{"formula": "CdCl2 (cadmium(II) chloride)", "sg": "P-4m2", "case": "two-dimensional structure, 2 layers", "xc": "r2SCAN+D3(BJ)", "remark": "doubtful: the cell may not be fully relaxed", "computed band gap [eV]": 3.94, "experiment": "bulk CdCl2 (R-3m): band gap 6.4 eV (single crystal, near-normal-incidence reflectance)"}
{"formula": "vanadium chromium selenide (VCrSe2)", "sg": "P-3m1", "case": "(10-10) facet, 6.3 Å film", "xc": "GGA-PBEsol", "remark": "not the ground state", "computed band gap [eV]": 0.00}
{"formula": "alpha-magnesium dihydride(001) surface", "case": "18.0 Å film", "xc": "HSE", "computed band gap [eV]": 4.49}
{"formula": "TlBiTe2 (thallium bismuth ditelluride)", "sg": "R-3m", "case": "(10-10) facet, 7.9 Å film", "xc": "HSE03", "remark": "doubtful: the step to a band edge, which was taken from another method's bands, may not hold here", "computed band gap [eV]": 0.34}
{"formula": "ordered Sn0.5Ge0.5S", "sg": "Pmc21", "case": "two-dimensional structure, 1 layer", "xc": "HSE06@PBE", "computed band gap [eV]": 2.06}
{"formula": "α-quartz germanium oxide", "sg": "P3221", "xc": "PBE0@PBE", "computed band gap [eV]": 5.82, "experiment": "band gap 6.6 eV (hexagonal, quartz type)"}
{"formula": "rock-salt RbH", "sg": "Fm-3m", "case": "(110) surface, 4.2 Å film", "xc": "optB86b-vdW", "computed band gap [eV]": 2.03, "experiment": "bulk RbH (Fm-3m): optical gap 4.91 eV (at an unstated temperature, by optical transmission)"}
{"formula": "ordered In0.5Al0.5P", "sg": "P3m1", "xc": "GGA-PBE", "computed band gap [eV]": 1.46, "experiment": "In0.5Al0.5P (zincblende random alloy, F-43m): smallest direct gap 2.6 eV (film, low-temperature optical absorption)"}
{"formula": "PdSeS(100) surface", "sg": "Pca21", "case": "11.5 Å film", "xc": "GGA-PBEsol", "computed band gap [eV]": 0.00, "experiment": "bulk PdSeS (PdS2 type): band gap 0.65 eV"}
{"formula": "AgLi3PCl(11-20) surface", "sg": "R3m", "case": "7.1 Å film", "xc": "HSE06@PBE", "computed band gap [eV]": 2.59}
{"formula": "La2Zr2O7 (lanthanum zirconium oxide)", "sg": "Fd-3m", "xc": "HSE06@PBE", "computed band gap [eV]": 5.78}
{"formula": "ordered PtGe0.25Si0.75", "sg": "Pm", "xc": "WC", "computed band gap [eV]": 0.00}